- ilmenite-type LiNbO3 (R-3), Te substituting for Nb, 1 in 8: DD-RSH-CAM computed widest gap near the Fermi level 3.631 eV, computed gap between filled and empty levels 1.928 eV, net spin moment of the cell 1 μB, largest spin moment on one atom 0.148 μB [experimental value: undoped LiNbO3 (R3c): band gap = 3.95 eV (optical absorption)]
- MgSb2F8, neutral Sb vacancy in a sheet, 33-atom cell: DFT (PBEsol) ionization potential 7.3 eV
- ordered Ga₀.₅Al₀.₅As₀.₂₅Sb₀.₇₅ (#8), neutral antisite Al on the Ga sublattice (Al_Ga) (site 4 of 4), calculated in a cell of 48 atoms: HSEsol computed gap between filled and empty levels 0.189 eV
- ZnHg2Se3 (Cm): PET-OMat-S+D3(BJ) (machine-learned potential) volume 27 Å³/atom
- Y2CN2O2 (P-3m1), P substituting for N, 1 in 18: HSE06 hybrid DFT computed widest gap near the Fermi level 4.734 eV, computed gap between filled and empty levels 4.734 eV
- Sc6Hf3TiN8 (Cm): MACE-MPA-0 (machine-learned potential) volume 13 Å³/atom
- NiAs-type TiSe (P63/mmc), Li substituting for Ti, 1 in 18: HSE06 hybrid DFT substitution energy 0.0 eV
- Al2 Ni2 Y1 (#139), (100) face, film 7.9 angstroms in thickness: DFT (PBEsol) (remark: doubtful) density of states within about 0.2 eV of the Fermi level 0.685 states/eV per atom
- Fe6Co (R-3m), (0001) surface, 17.0 Å film: DFT (PBEsol) magnetic moment 2.3 μB/atom
- Al1 In2 Sb3 (#8), In-site Mg (Mg_In), 1 out of 10: r2SCAN meta-GGA lattice constant a 7.834 Å, lattice constant b 13.63 Å, lattice constant c 4.515 Å, mean distance from the doped site to its 4 nearest neighbours 2.792 Å, change in volume per atom -0.380 %
- HgTlCl, (100) film, about 9 Å thick (on the ordered crystal's own axes), with Br for the outermost Cl: DFT-LDA electron affinity 4.3 eV
- Au2 In1 Sn1 (#59), (100) face, film 6.4 angstroms in thickness: r2SCAN meta-GGA computed band gap 0.0 eV